Calculated properties

| Crystal | Space group | experimental value | Theory | Result |
|---|---|---|---|---|
| elpasolite InAgCs$_{2}$Cl$_{6}$ | - | volume 28.68 Å³/atom (213 K, diffraction) | optB88-vdW | cell volume per atom 29.4 Å³/atom |
| MoTe2 | P21/m | - | LDA | DOS within ~0.4 eV of E$_{F}$ 0.361 states/eV per atom |